According to rVV10, a freestanding sheet of monoclinic CoC4N2H8O4 in C2/m, #12 (layer count 2) has an electron affinity χ of 4.42 eV.

At the DFT-r2SCAN level, an antimony atom occupying an arsenic lattice site in skutterudite IrAs3 (substitution level 1/24) shows an energy of substitution of 0.48 eV.

According to PBEsol+SOC, a neutral Ag interstitial in AgCr4AlS8 in F-43m (28-atom cell) (remark: not the ground state; doubtful: the moment doesn't fit the electron count, so bands are partly filled on this k-mesh) has a total spin moment ms of the cell of 24.43 μ_B, a largest local magnetic moment (spin contribution) of 3.002 μ_B and a maximum absolute m_orb over all atomic sites of 0.023 μ_B.

According to DFT-HSE06, a neutral oxygen self-interstitial in antiferrodistortive SrTiO3 (supercell size: 40 atoms) has a theoretical maximum bandgap in the neighbourhood of the Fermi energy of 3.404 eV and a theoretical electronic gap between occupied and empty levels of 3.404 eV. In experiments on undoped SrTiO3 (perovskite, I4/mcm), the band gap is 3.26 eV (single crystal, 3 K, optical absorption).

According to r2SCAN+rVV10, a neutral sulfur antisite on the copper site in cubic Cu3PS4 in P-43m, #215 (supercell size: 32 atoms) has a density of states within about 0.4 eV of the Fermi energy of 0.302 states/eV per atom.

At the MACE-MPA-0 (machine-learned potential) level, trigonal Fe9PtPd2(0001) in P-3m1, #164 (12.7 Å thick layer) shows an E_surf of 1.75 J/m2.

At the rSCAN level, trigonal Pb6Se5Te(10-10) in P-3m1, #164 (3.8 Å thick layer) shows an electron affinity χ of 3.72 eV.

According to SG4, Sr2Ga3 in Cmcm has a density of states within about 0.4 eV of the Fermi energy of 0.600 states/eV per atom.

At the DFT (LDA) level, a neutral lithium interstitial defect in trigonal ordered NbWS0.5Te3.5 in P3m1, #156 (36-atom supercell, elemental reference states) (remark: doubtful: it includes the strain energy of another functional's geometry) shows a formation energy E_f of -1.49 eV.

At the DFT-HSE06 level, a bismuth atom occupying a niobium lattice site (site 1 of 2) in trigonal ZrNb2MoS8 in P3m1, #156 (substitution level 1/6) (remark: doubtful) shows a total spin moment ms of the cell of 3.929 μ_B.

At the DFT-PBEsol level, tetragonal LaRh2P2 in P4/nmm, #129 shows a ΔHf of -1.21 eV/atom.

According to vdW-DF3-opt2, a (110)-oriented film of MgSc3In2 (thickness ~8 Å, Tl replacing the outermost In atoms) has an electron work function of 4.14 eV.

At the r2SCAN+rVV10 level, a neutral F vacancy (next to 1 Ca, 8 F, 2 La and 1 Na) in NaCaLaF6 in P3 (27-atom cell) shows a total spin moment ms of the cell of 1 μ_B and a largest local magnetic moment (spin contribution) of 0.086 μ_B.

According to DFT-PBEsol, monoclinic V2Al3 in C2/m, #12 has an average volume per atom of 14.3 Å3/atom.

At the PET-OMAD-S (machine-learned potential) level, a sulfur atom occupying a boron lattice site (9-fold site) in monoclinic Ti3B4 in C2/m, #12 (substitution level 1/20) shows an energy of substitution of -0.11 eV.

According to r2SCAN+D3(BJ), a magnesium atom occupying a copper lattice site in tetragonal SrCu4As2 in P4_2/mnm, #136 (substitution level 1/16) has a density of states within about 0.4 eV of the Fermi energy of 0.215 states/eV per atom.

At the TM level, an antimony atom occupying a silicon lattice site in a sheet of SiTe2 (substitution level 1/8) (remark: doubtful: it includes the strain energy of another functional's geometry) shows an energy of substitution of 1.02 eV.

At the DFT-r2SCAN level, hexagonal Ba2SrCl6 in P-62m, #189 shows a ΔHf of -2.92 eV/atom.

According to r2SCAN+SOC, the (100) surface of Hf2RuAu6 in C2/m (12.0 Å film) (remark: doubtful: it includes the strain energy of another functional's geometry) has an E_surf of 1.39 J/m2.

According to DFT-r2SCAN, the (11-20) surface of Co2Ag3Cu in P3m1 (4.0 Å film) has a total magnetic moment per atom of 0.67 μ_B/atom.

At the DFT-r2SCAN level, a neutral tin antisite on the silver site in tetragonal AgSn2 in I4/mmm, #139 (supercell size: 27 atoms) shows a mean outward NN displacement Δr around the defect of 0.085 angstrom and a displacement d_max of the most displaced host atom of 0.325 angstrom.

At the r2SCAN+SOC level, monoclinic SrCa4Ag2(100) in P2_1/m, #11 (7.7 Å thick layer) shows a density of states within about 0.2 eV of the Fermi energy of 0.750 states/eV per atom.

According to DFT (LDA), orthorhombic VCo2NiSi5(100) in Imm2, #44 (5.6 Å thick layer) (remark: doubtful: it includes the strain energy of another functional's geometry) has an E_surf of 2.34 J/m2.

According to DFT-r2SCAN, a neutral titanium vacancy defect in tetragonal TiCu2Ge in P4/mmm, #123 (supercell size: 32 atoms) has a mean outward NN displacement Δr around the defect of -0.067 angstrom and a displacement d_max of the most displaced host atom of 0.092 angstrom.